DFT results

Formula & Symmetry & System & Theory & Remark & Result & measured \\
\hline
chalcopyrite AsGa$_2$P & - & - & r²SCAN & - & density 4.75 g/cm³; energy above competing phases 3 meV/atom; cohesive energy 3.46 eV/atom & - \\
SmRh2Si2 & I4/mmm & (104) surface & r²SCAN & - & surface energy 1.73 J/m² & - \\
Ni4Si & I4/m & - & r²SCAN & - & volume 10.4 Å³ per atom & - \\
CuPt-ordered AsIn$_2$P & - & - & the study of doping limits (r²SCAN, against HSE06's band edges) & - & p-type doping limit above the valence-band top -0.48 eV; n-type doping limit below the conduction-band bottom -1.06 eV & - \\
Ca8Ge11MoO32 & C2 & - & r²SCAN & the magnetic order is undecided & net magnetic moment 0.04 μB per atom & - \\
GeIrPt$_6$ & Fm-3m, no. 225 & (211) slab & r²SCAN & - & surface energy 1.65 J/m² & - \\
Ag$_2$CsS$_3$SeV & Ama2, no. 40 & - & r²SCAN+rVV10 & - & calculated band gap 1.05 eV & - \\
Ga$_2$MgO$_7$Sc$_2$ & P6$_3$mc, no. 186 & - & TASK & - & calculated excess of the least direct gap over the band gap in TASK 0.07 eV & - \\
Be$_5$N$_4$Ti & P6$_3$/mmc, no. 194 & - & r²SCAN & - & net magnetic moment 0.00 μB per atom & - \\
LaO$_6$TeY & P2$_1$2$_1$2$_1$, no. 19 & - & r²SCAN & - & bulk modulus 128 GPa & - \\
B$_8$CdO$_{14}$Sr & Pm, no. 6 & - & a hybrid's calculation of manganese's light (HSE06 ΔSCF on r²SCAN+U's structure, scaled to measurement) & - & energy of Mn²⁺'s emission 2.4 eV & - \\
Ag3TaTe3Se & R3m & interstitial H & the study of a defect (r²SCAN, against HSE06's band edges) & - & defect's formation energy in mid-gap, under the growth that favours it 1.82 eV & - \\
NdCu2Si2 & I4/mmm, No. 139 & (104) facet & r²SCAN & - & surface energy 1.49 J/m² & - \\
Cd3TeSeS & P6_3mc, No. 186 & - & HSE06 & - & calculated band gap 0.92 eV & - \\
MnN (manganese mononitride) & P4/mmm, no. 123 & - & r²SCAN & - & largest atomic moment 3.45 μB; magnetisation 0.20 T; size of the spin polarisation at Fermi level 12 %; lead of parallel spins over the best other order -163 meV per magnetic atom & MnN (θ, tetragonally distorted rocksalt, I4/mmm): ordered moment = 3.3 μB (for Mn, 298 K, neutron powder diffraction) \\
GaAl3O6 & R-3 & - & HSE06 & - & calculated band gap 6.89 eV & GaAl3O6 (alloy, R-3c): band gap = 7.88 eV (film, XPS energy-loss onset) \\
AlSb (aluminium antimonide) & - & H in an interstitial position (H$_{\mathrm{i}}$) & the study of a defect (r²SCAN+rVV10, against HSE06's band edges) & - & defect's formation energy in mid-gap, under the growth that favours it 1.65 eV & - \\
Cd$_{10}$Ge$_4$S$_{20}$Ti & I-4, no. 82 & - & HSE06+D3 & - & formation energy -0.66 eV per atom & - \\
InO$_6$Sb$_3$ & P-1, no. 2 & - & HSE06 & - & net magnetic moment 0.00 μB per atom & - \\
NiOs$_3$Si$_4$Y$_2$ & P-4m2, no. 115 & - & r²SCAN & - & net magnetic moment 0.00 μB per atom & - \\
CuGaS$_4$SrZn & P3$_1$, no. 144 & P replacing S (P$_{\mathrm{S}}$) & the study of a defect (r²SCAN, along one configuration coordinate) & - & defect's Huang-Rhys factor 9.1; room-temperature width of the acceptor's emission band 0.29 eV & - \\
Cd$_2$HgSSe$_2$ & Cmc2$_1$, no. 36 & - & DD-RSH-CAM with spin-orbit coupling & - & calculated band gap 1.50 eV & - \\
Ba4CoNb3O12 & R-3m & - & r²SCAN & the magnetic order is undecided & net magnetic moment 0.02 μB per atom & - \\
Br$_3$CsHg & Pm-3m, no. 221 & - & r²SCAN+rVV10 & - & shear modulus 12 GPa; Young's modulus 31 GPa & - \\
full-Heusler Co$_2$FeGe & - & (110) slab & RPBE & - & adsorption energy of H by RPBE -0.56 eV; adsorption energy of OH by RPBE -0.14 eV; adsorption energy of H less that of OH by RPBE -0.42 eV & - \\
NiPd2Pt2 & I4/mmm & interstitial H & r²SCAN & - & binding energy of one added H atom 0.06 eV; volume that one added H atom takes up 3.6 Å³; change of the cell's net moment with one H atom added -0.53 μB; net moment lost on adding one H atom 0.53 μB & - \\
AlCaGeN$_3$ & Cc, no. 9 & - & HSE06 & - & calculated least direct gap 4.68 eV & - \\
Cu$_4$P$_2$Rb & R-3m, no. 166 & - & r²SCAN & - & net magnetic moment 0.00 μB per atom & - \\
CdInLiS$_3$ & C2/m, no. 12 & - & HSE06+D3 & - & calculated least direct gap 2.42 eV; calculated band gap with spin-orbit coupling 2.41 eV; density 4.12 g/cm³; energy above competing phases 72 meV/atom & - \\
CoPRe & Pnma, no. 62 & H in an interstitial position (H$_{\mathrm{i}}$) & r²SCAN & - & binding energy of one added H atom -1.50 eV; volume that one added H atom takes up 3.0 Å³; change of the cell's net moment with one H atom added -0.02 μB & - \\
AsLi$_4$Sb$_3$Sr$_4$ & Pmn2$_1$, no. 31 & (021) slab & r²SCAN+rVV10 & - & surface energy 0.78 J/m² & - \\
P$_3$S$_6$Tm$_6$Y & P-31m, no. 162 & - & r²SCAN & - & density 6.06 g/cm³; energy above competing phases 11 meV/atom & - \\